1. Li₂MnBr₄ (space group Cmmm, orthorhombic): GGA-PBEsol lattice constant a 7.691 Å, lattice constant b 10.87 Å, lattice constant c 3.813 Å, density 4.045 g/cm³, mean distance to the nearest neighbour 2.669 Å, mean distance from Br to its 4 nearest neighbours 2.691 Å [measured: a = 7.778, b = 11.066, c = 3.882 Å (neutron powder diffraction, on the paper's own axes)]
2. Ca3MgN (space group Pm-3m): r²SCAN lattice constant a 5.000 Å, density 2.106 g/cm³, mean distance to the nearest neighbour 2.707 Å, mean distance from N to its 6 nearest neighbours 2.500 Å
3. BaMgCoGa2 (space group P4/mmm): GGA-PBEsol lattice constant a 4.652 Å, lattice constant c 4.865 Å, density 5.677 g/cm³, mean distance to the nearest neighbour 2.540 Å, mean distance from Ba to its 12 nearest neighbours 3.340 Å
4. NbSeTe, 2D sheet, bilayer, one layer rotated by 180°, Se directly above Nb: r2SCAN+D3(BJ) lattice constant a 3.574 Å, mean distance to the nearest neighbour 2.665 Å, height between the outermost atoms 10.24 Å, spacing of the two layers' centres 6.764 Å
5. TaFeNi₂ (space group P4/mmm, tetragonal): GGA-PBEsol lattice constant a 3.558 Å, lattice constant c 3.742 Å, density 12.41 g/cm³, mean distance to the nearest neighbour 2.516 Å, mean distance from Ta to its 12 nearest neighbours 2.560 Å
6. FePt4Pd3 (space group I4/mmm): GGA-PBEsol lattice constant a 3.869 Å, lattice constant c 15.46 Å, density 16.58 g/cm³, mean distance to the nearest neighbour 2.702 Å, mean distance from Pt to its 12 nearest neighbours 2.735 Å
7. Rb₂Sn₂AsBi (space group P3m1, trigonal): HSE lattice constant a 4.375 Å, lattice constant c 13.56 Å, density 5.112 g/cm³, mean distance to the nearest neighbour 3.116 Å, mean distance from Sn to its 3 nearest neighbours 2.872 Å
8. ZnWN₂ (space group P6₃mc, hexagonal): r²SCAN lattice constant a 2.923 Å, lattice constant c 11.48 Å, density 10.84 g/cm³, mean distance to the nearest neighbour 1.994 Å, mean distance from W to its 6 nearest neighbours 2.119 Å